{"formula": "Li2AuSn", "sg": "F-43m", "case": "(111) plane strained biaxially by +2.4%", "xc": "rev-vdW-DF2", "computed band-gap energy [eV]": 0.0}
{"formula": "SrV2O6", "sg": "Fm-3m", "xc": "PBE", "remark": "doubtful: the gap is so narrow that the bands may be crossed or inverted", "computed band-gap energy [eV]": 0.0}
{"formula": "SrPbF4", "sg": "R-3m", "xc": "PBE0@PBE", "computed band-gap energy [eV]": 6.7}
{"formula": "Ge3C", "sg": "P-4m2", "xc": "LDA+SOC", "computed band-gap energy [eV]": 0.0}
{"formula": "cubic BaZrO3", "sg": "Pm-3m", "case": "+0.8% biaxial strain in the (110) plane", "lab value": "unstrained BaZrO3 (Pm-3m): band gap = 5.1 eV (powder, UV-vis diffuse reflectance)", "xc": "GW (G₀W₀@PBE)", "computed band-gap energy [eV]": 4.4}
{"formula": "TiSe2O6", "sg": "P21/c", "case": "(100) plane strained biaxially by -3%", "xc": "HSE03", "computed band-gap energy [eV]": 3.7}
{"formula": "SnCdS2", "sg": "Cm", "case": "at the lattice parameters of SnZnS2", "xc": "HSE06@PBE", "computed band-gap energy [eV]": 1.4}
{"formula": "MoReS3Te", "sg": "P3m1", "case": "2 GPa", "xc": "LDA", "computed band-gap energy [eV]": 0.0}
{"formula": "TaNb2N3", "sg": "Cm", "xc": "PBE0+D3(BJ)", "computed band-gap energy [eV]": 1.3}
{"formula": "SiP2O7", "sg": "P21/c", "xc": "HSE06@PBE", "computed band-gap energy [eV]": 7.4}
{"formula": "Ca2AsCl", "sg": "P3m1", "case": "(0001) plane strained biaxially by -1.5%", "xc": "HSE06@PBE", "computed band-gap energy [eV]": 2.3}
{"formula": "Li8Te3O", "sg": "Pm-3m", "xc": "HSE06@PBE", "computed band-gap energy [eV]": 2.2}